Computed values

MgPb2SnS4 [P2/m, monoclinic]
functional: vdW-DF3-opt1
E_f: -0.84 eV atom⁻¹

VMo3Cu4Al4 [I4mm, tetragonal], 4 GPa
functional: GGA-PBEsol
near-Fermi-level density of states (DOS, window half-width ≈ 0.4 eV): 0.477 states/eV per atom

CaLaCu2As2 [P-3m1]
functional: GGA-PBEsol
computed energy gap: 0.00 eV

CaCoSn [P4/nmm, tetragonal]
functional: SevenNet-l3i5 (machine-learned potential)
average volume per atom: 22.9 A^3/atom

In2P2S2Te5Se [P1, triclinic], +0.5% uniaxial deformation along [010]
functional: r²SCAN
lattice parameter a: 6.654 Å
unit-cell parameter b: 6.828 Å
theoretical density: 4.524 g cm⁻³
average nearest-neighbor distance: 2.329 Å
minimum distance from S to its nearest neighbors: 2.049 Å
longest S–neighbour distance in the first coordination sphere: 2.051 Å

AuCuGa2O4 [P-6m2, hexagonal], 16 GPa
functional: HSE
softest optical mode frequency at q = 0 (negative if unstable): 37.15 cm⁻¹

ordered SrMg0.5Zn0.5 [P4/mmm, tetragonal]
functional: GGA-PBEsol
E_f: -0.10 eV atom⁻¹

Mg2Cd4TeSSe4 [C2/m, monoclinic], biaxial ε_∥ = -0.75%, (001) plane
functional: SevenNet-l3i5 (machine-learned potential)
softest optical mode frequency at q = 0 (negative if unstable): 37.19 cm⁻¹

wurtzite BP [P6_3mc, hexagonal]
functional: PET-OMat-S (machine-learned potential)
E_f: -0.41 eV atom⁻¹
observed: BP (F-43m): formation enthalpy -115 kJ/mol (give or take 0.024, from β-rhombohedral boron and white phosphorus, at 298 K, by fluorine combustion calorimetry)

delafossite CuGaO2, uniaxial ε_[0001] = +1.6%, ε_⊥ = 0
functional: HSE
computed smallest direct gap: 3.642 eV
observed: unstrained CuGaO2 (Pna21): band gap 1.47 eV (powder, diffuse reflectance absorption edge)

D03 Fe3Ga
functional: r²SCAN-L
near-Fermi-level density of states (DOS, window half-width ≈ 0.2 eV): 1.034 states/eV per atom
average v_F: 2.600 10⁵ m/s
spin polarization near the Fermi level: -56.87 %
maximum atom-resolved spin moment: 2.436 μB
observed: ordered moment 2.5 μB (for Fe)

MgAg2SiSSe3 [Cm, monoclinic]
functional: HSE
conduction-band effective mass: 0.19 m₀